Simulation summary

NbCo4Al3 [P4/mmm]; MACE-MPA-0 (machine-learned potential); shear modulus (Hill average) 97.27 GPa; Young's modulus (Hill average) 249.1 GPa; elastic constant C11 294.0 GPa; elastic constant C12 123.3 GPa; elastic constant C13 141.3 GPa; elastic constant C33 302.2 GPa
ordered W0.5Mo0.5Se0.75Te1.25 [P3m1]; DFT (LDA); calculated band gap 0.6 eV
lithium tantalate [Cmmm]; N12-SX; calculated band gap 4.1 eV [observed: LiTaO3 (R3c): band gap 4.8 eV (powder, UV-vis diffuse reflectance)]
K2VCl5Br [I4mm], with the lattice vectors of Tl2VCl5Br; vdW-DF2; density of states within about 0.2 eV of the Fermi level 0.672 states/eV per atom; spin polarisation near the Fermi level 100 %; largest spin moment on one atom 1.050 μB
LaRu2GeSi [I4mm]; MVS; density of states within about 0.2 eV of the Fermi level 0.422 states/eV per atom
Mg4ZnCdO6 [C2], uniaxially strained by +2% along [010]; hybrid DFT (HSE06); mean electron effective mass 0.30 electron masses
K2CaI4 [I4/mmm]; PET-MAD-S 1.6+D3(BJ) (machine-learned potential); formation energy -1.9 eV per atom
CrB-type niobium monoboride, +2.25% (001) biaxial strain, out-of-plane dimension fixed; DFT (PBEsol); density of states within about 0.2 eV of the Fermi level 0.261 states/eV per atom; mean Fermi velocity 5.611 10⁵ m/s; energy relative to the unstrained cell 22.02 meV/atom; mean in-plane stress, positive in tension 13.44 GPa
ordered Cs0.5Rb0.5H [P4/mmm]; DFT (LDA) (remark: doubtful); mean electron effective mass 0.37 electron masses
ordered Sc0.5Ga0.5N [P3m1], P = 6 GPa; DFT (PBEsol); hole mass (harmonic mean over directions) 2.168 m_e
ordered Cd0.875Zn0.125Se0.125Te0.875 [R3m], -1% isotropic strain within the (0001) plane; DFT (r2SCAN); calculated smallest direct gap 0.844 eV
Rb2LiInH6 [Fm-3m]; HSE12; calculated band gap 2.4 eV
In2GaAlO6 [Cm]; SevenNet-0 (machine-learned potential); formation energy -1.9 eV per atom
silver aluminum telluride [I-42d], -3% isotropic strain within the (100) plane; hybrid DFT (HSE06); volume 30 Å³ per atom [observed: unstrained AgAlTe2 (I-42d): volume 29.31 Å³/atom (diffraction)]
Ta2Ag2C [R-3m]; hybrid DFT (HSE06); calculated band gap 0.0 eV
AlAsSiS [P3m1], +0.5% biaxial strain in the (0001) plane; rev-vdW-DF2; volume 23 Å³ per atom